1. rutile TiO2, (100)-oriented surface, 4.6 Å film: PBEsol surface energy σ 0.8 J m-2; vs experiment: TiO2 (rutile, P42/mnm): mean surface energy = 2.2 J/m² (surface enthalpy)
2. alpha-SnO (P4/nmm), neutral O vacancy, 32-atom cell: PBE+D3(BJ) mean radial displacement of the defect's first coordination shell (positive outward) -0.045 angstrom, maximum host-atom displacement 0.048 angstrom
3. trigonal MgZn5O6 (P3m1, trigonal), v_{O}^{0} center (site 4 of 6), 36-atom cell: PBE mean radial displacement of the defect's first coordination shell (positive outward) -0.198 angstrom, maximum host-atom displacement 0.278 angstrom
4. zinc-blende Si0.5Ge0.5, (110)-oriented surface, 15.9 Å film, hydrogen-capped: LDA CBM depth below vacuum 3.5 eV
5. orthorhombic CsCNS (Pnma, orthorhombic): HSE06@PBE theoretical largest eigenvalue gap in the neighborhood of the Fermi level 5.529 eV, theoretical E_gap (HOMO-LUMO) 5.529 eV
6. L12 Fe3Ga (Pm-3m), (111) surface, 4.2 Å film: r²SCAN magnetic moment 2.1 μB per atom
7. ordered Sc0.5In0.5N, (110) slab, about 9 Å thick ({100} on the underlying cubic axes): PBE CBM depth below vacuum 3.7 eV
8. 2H-VS2, isolated sheet, 4 layers: rev-vdW-DF2 magnetic moment 0.3 μB per atom
9. Al3N2As (Imm2): r2SCAN+SOC average DOS within approximately ±0.2 eV of the Fermi level 0.140 states/eV per atom
10. bcc Ta, (110)-oriented surface, 4.6 Å film: PET-MAD-S 1.6 (machine-learned potential) surface energy σ 2.5 J m-2; vs experiment: Ta (bcc, Im-3m): mean surface energy = 2.8 J/m²
11. rhombohedral BN, isolated sheet, 2 layers: LDA cleaving energy 0.2 J m-2
12. B2 RhAl (Pm-3m), (110) surface, 6.4 Å film: PBE average DOS within approximately ±0.2 eV of the Fermi level 0.503 states/eV per atom
13. chalcopyrite AgAlSe2, (110)-oriented surface, 4.2 Å film: PBEsol surface energy σ 0.3 J m-2
14. monoclinic ordered W0.5Mo0.5Ge0.75Si1.25 (Pm, monoclinic), Ge_{Mo}^{0} center (next to 3 Ge and 7 Si), 24-atom cell: TPSS average DOS within approximately ±0.4 eV of the Fermi level 0.314 states/eV per atom
15. trigonal ScCu2GaO4 (P-3m1, trigonal), (11-20)-oriented surface, 6.2 Å film: r2SCAN+D3(BJ) CBM depth below vacuum 3.1 eV
16. monoclinic ordered Sn0.25Ge0.75S0.5Te0.5 (Pm, monoclinic): SevenNet-l3i5 (machine-learned potential) E_form -0.2 eV/atom
17. CsBr (I4/mmm), neutral H interstitial, under -1.5% of biaxial strain in the (001) plane, 32-atom cell: PBE maximum host-atom displacement 0.021 angstrom
18. hexagonal NbMoSe4 (P-6m2, hexagonal), Bi_{Mo} center, 1 in 4: r2SCAN+D3(BJ) substitutional energy 4.3 eV
19. monoclinic Al4N2SbP (Pm, monoclinic): PBE average DOS within approximately ±0.4 eV of the Fermi level 0.125 states/eV per atom
20. tetragonal TiRuO4 (P-42_1m, tetragonal): MACE-MPA-0 (machine-learned potential) bulk modulus B0 210 GPa
21. monoclinic ordered Ge0.1Si0.9 (Cm, monoclinic), v_{Si}^{0} center (site 8 of 9), 30-atom cell, Ge-rich: AM05 (remark: doubtful: it includes the strain energy of another functional's geometry) defect formation energy 3.7 eV
22. rhombohedral AgBiS2 (R-3m, rhombohedral), (11-20)-oriented surface, 4.1 Å film: PBEsol CBM depth below vacuum 3.2 eV
23. Mg2SnZn3S3Se3 (P31m), As substituting for Se, 1 in 9: r²SCAN max. atomic spin moment ms 0.150 μB
24. B20 NiSi, (001)-oriented surface, 8.9 Å film: LDA (remark: doubtful: it includes the strain energy of another functional's geometry) surface energy σ 1.4 J m-2
25. cubic Be4PdZn (F-43m, cubic), Al_{Zn} center, 1 in 4: PBE substitutional energy -0.6 eV
26. tetragonal CuMnSb (I-4m2, tetragonal): PBEsol average DOS within approximately ±0.4 eV of the Fermi level 0.432 states/eV per atom, max. atomic spin moment ms 3.779 μB; vs experiment: CuMnSb (cubic half-Heusler, F-43m): ordered moment = 3.95 μB (for Mn)
27. monoclinic TaV4 (C2/m, monoclinic), (110)-oriented surface, 8.1 Å film: PBEsol average DOS within approximately ±0.2 eV of the Fermi level 1.445 states/eV per atom
28. rock-salt KCl, (001)-oriented surface, 12.4 Å film: PBE (remark: doubtful: it includes the strain energy of another functional's geometry) surface energy σ 0.1 J m-2; vs experiment: surface energy = 0.11 J/m² ((001) face, extrapolated to 0 K, cleavage or contact angle)
29. rhombohedral Ag3AuS2 (R32, rhombohedral), (0001)-oriented surface, 11.0 Å film: PBE+D3 theoretical smallest direct gap 0.784 eV
30. rhombohedral Ge2ScBiSb2Te8 (R3m, rhombohedral): PET-OMat-S (machine-learned potential) (remark: doubtful: it includes the strain energy of another functional's geometry) mixing energy relative to GeBiSbTe4 and GeScSbTe4 in the R3m structure 4.909 meV atom⁻¹
31. Zr4RuPt3Si4 (Pm), Sb substituting for Si (site 2 of 4), 1 in 8: PBE lattice parameter along the a axis 6.677 angstrom, unit-cell parameter b 3.968 angstrom, lattice parameter c 7.646 angstrom, mean dopant–neighbour distance over the 9 closest atoms 2.809 angstrom, relative change in mean atomic volume 2.626 %
32. hexagonal Au3Ag3Sn2 (P-6m2, hexagonal), Ag_{Sn}^{0} center (site 2 of 2), 24-atom cell, from the pure elements: PBE (remark: doubtful: it includes the strain energy of another functional's geometry) defect formation energy -0.5 eV